Computed values

PtInSn (space group Pmmn)
functional: PET-OMat-S (machine-learned potential)
formation energy per atom: -0.5 eV atom⁻¹

Mn2SeTe (space group R3m), no spin
functional: LAK
remark: doubtful
electronic density of states near the Fermi level (within about 0.4 eV): 1.226 states/eV per atom

Sb2SSeTe (space group R3m), +1.5% biaxial strain in the (0001) plane
functional: PBE+D3
electron band mass: 0.19 m₀

Ba3CaCo2O6 (space group Cm)
functional: PBE+U
magnetization M: 0.0 μ_B/atom

PbSrTi2O6 (space group Pmm2), on the lattice of PbSrHf2O6
functional: DFT-PBE
remark: doubtful
hole conductivity effective mass (directional harmonic mean): 1.293 m₀

LaTi2Ga2Sb (space group P4mm), at 2 GPa
functional: SCAN
electronic density of states near the Fermi level (within about 0.2 eV): 0.805 states/eV per atom

Tl2InScF6 (space group Fm-3m)
functional: DFT-PBE
calculated lowest direct bandgap: 2.328 eV

K2MnS2 (space group Ibam), -0.8% uniaxial strain along [100]
functional: DFT-PBEsol
cell length a: 6.733 Å
unit-cell edge length b: 12.56 Å
cell parameter along the c axis: 6.187 Å
crystal density: 2.505 g/cm3
mean nearest-neighbour (NN) spacing: 2.699 Å
shortest bond length from S to its first coordination sphere: 2.404 Å
measured: K2MnS2 (Ibam): a = 6.932, b = 12.636, c = 6.179 Å (diffraction, on the paper's own axes)

cubic calcium fluoride, +1% biaxial strain in the (001) plane, other dimensions held
functional: PW91
electron band mass: 0.55 m₀

InAl3P2As2 (space group Pmm2), at 1.5 GPa
functional: DFT (r2SCAN)
calculated energy band gap: 1.4 eV

MnPS3, sheet
functional: hybrid DFT (HSE06)
remark: not the ground state
calculated energy band gap: 2.0 eV

In3GaSbAs3 (space group Pm), -2.25% biaxial strain in the (001) plane, other dimensions held
functional: WC
calculated energy band gap: 0.0 eV

cubic gallium antimonide, +1.5% uniaxial strain along [111]
functional: PET-OMAD-S (machine-learned potential)
softest optical mode frequency at q = 0 (negative if unstable): 209.6 cm⁻¹

Ba2HfRuO6 (space group P4/mmm), -0.8% biaxial strain in the (001) plane
functional: DFT (r2SCAN)
remark: not the ground state
atomic volume: 14 Å³ per atom

CSnO4 (space group P21)
functional: DFT (LDA)
remark: doubtful: it includes the strain energy of another functional's geometry
formation energy per atom: -1.5 eV atom⁻¹

TiNb3Li4 (space group Im-3m)
functional: DFT-PBE
remark: without LO-TO splitting
maximum zone-center phonon frequency (no LO-TO splitting): 499 cm⁻¹

Pt2RhCu9 (space group P4/mmm)
functional: MACE-MPA-0 (machine-learned potential)
remark: without LO-TO splitting
maximum zone-center phonon frequency (no LO-TO splitting): 220 cm⁻¹

CdSn2O5 (space group Cmcm)
functional: PBE0
calculated energy band gap: 2.5 eV

PbRe2O6 (space group R-3m), -1.2% uniaxial strain along [0001]
functional: DFT-PBE
electronic density of states near the Fermi level (within about 0.4 eV): 0.411 states/eV per atom
uniaxial tensile stress (negative in compression): -4.912 GPa

tetragonal diplatinum silicide, +2.4% biaxial strain in the (110) plane
functional: DFT (r2SCAN)
electronic density of states near the Fermi level (within about 0.2 eV): 0.239 states/eV per atom
⟨vF⟩: 11.18 10⁵ m/s
strain energy: 24.23 meV atom⁻¹
⟨σ∥⟩ (tension positive): 10.02 GPa

zinc germanium nitride (space group P2_1/c)
functional: DFT-PBE
formation energy per atom: -0.1 eV atom⁻¹

PtAu (space group P4/mmm)
functional: PET-OMAD-S (machine-learned potential)
energy difference ΔE with respect to the R-3m ordered configuration: 37.79 meV atom⁻¹

Cu3GeO4 (space group Cm), on the lattice of Sn3GeO4
functional: DFT-PBE
electronic density of states near the Fermi level (within about 0.2 eV): 0.783 states/eV per atom
spin polarization near the Fermi level: 2.76 %
maximum spin magnetic moment on a single atom: 0.095 Bohr magnetons

In2SeS, 2D sheet
functional: DFT-PBE
softest optical mode frequency at q = 0 (negative if unstable): 39.81 cm⁻¹

LiPd (space group P-6m2), +1.5% biaxial strain in the (10-10) plane
functional: PET-OMAD-S (machine-learned potential)
softest optical mode frequency at q = 0 (negative if unstable): 178.9 cm⁻¹

AuPdSi2 (space group Cmcm)
functional: DFT-PBE
calculated energy band gap: 0.0 eV

LiLa4CrO8 (space group Cmmm)
functional: DFT (r2SCAN)
maximum spin magnetic moment on a single atom: 2.740 Bohr magnetons

Mg2C (space group Fm-3m), -3.6% uniaxial strain along [001]
functional: DFT-PBEsol
softest optical mode frequency at q = 0 (negative if unstable): 371.2 cm⁻¹
mean clamped-ion dielectric constant: 8.535
directionally averaged long-wavelength refractive index: 2.921

HfZrS4 (space group C2/m), C2/m order with 67% unlike pairs
functional: r²SCAN+D3(BJ)
atomic volume: 22 Å³ per atom

B1 yttrium arsenide
functional: TPSS
electronic density of states near the Fermi level (within about 0.2 eV): 0.107 states/eV per atom

Li3Ag (space group P6_3/mmc)
functional: TPSS
calculated energy band gap: 0.0 eV

WMoGeSi3 (space group P4mm), +2.4% biaxial strain in the (001) plane
functional: PET-MAD-S 1.6 (machine-learned potential)
strain energy: 20.85 meV atom⁻¹
⟨σ∥⟩ (tension positive): 9.841 GPa